| Crystal | Symmetry | Case | Theory | Remark | Result | experiment |
|---|---|---|---|---|---|---|
| CuAlCr4S8 | F-43m | - | LDA | - | largest spin moment on one atom 2.649 μB | ordered moment 2.2 μB (for Cr, 2 K, powder neutron diffraction) |
| 2H-BaMnO₃ | #194 | +1% (101̄0) biaxial strain | GGA-PBEsol | not the ground state | largest spin moment on one atom 2.704 μB; energy relative to the unstrained cell 1.608 meV/atom; mean in-plane stress, positive in tension 2.153 GPa | unstrained BaMnO3 (P63/mmc): ordered moment 1.31 μB (for Mn, 1.7 K, neutron powder diffraction) |
| NiTa2O6 | P42/mnm | - | GGA-PBE | - | largest spin moment on one atom 1.572 μB | ordered moment 1.6 μB (for Ni, 1.5 K, neutron powder diffraction) |
| Mg16GdGa12 | I-43m | - | PBE+U | - | largest spin moment on one atom 6.960 μB | - |
| tetragonal EuGd₂S₄ | #122 | - | PBE+U | - | largest spin moment on one atom 6.870 μB | - |
| rhombohedral FeIr | #166 | +3% (0001) biaxial strain | GGA-PBE | - | largest spin moment on one atom 2.631 μB | - |
| TaVS₂Se₂ | - | freestanding sheet, in the unit cell of TaNbS₂Se₂ | HSE | - | largest spin moment on one atom 1.759 μB | - |
| orthorhombic CrI₂O₇ | #63 | - | PBE+U | - | largest spin moment on one atom 2.410 μB | - |
| MgVO3 | Cmcm | - | PBE0 | - | largest spin moment on one atom 1.019 μB | - |
| orthorhombic TiHf₂NbO₈ | #47 | -1.2% (100) biaxial strain | GGA-PBEsol | - | largest spin moment on one atom 0.287 μB; energy relative to the unstrained cell 4.374 meV/atom; mean in-plane stress, positive in tension -4.593 GPa | - |
| tetragonal Ba₂GaFeO₄F₂ | #139 | in the unit cell of Ba₂ScGaO₄F₂ | GGA-PBEsol | - | largest spin moment on one atom 3.685 μB | - |
| rhombohedral FeCo₃Ni₈O₁₆ | #160 | - | r²SCAN | - | largest spin moment on one atom 3.900 μB | - |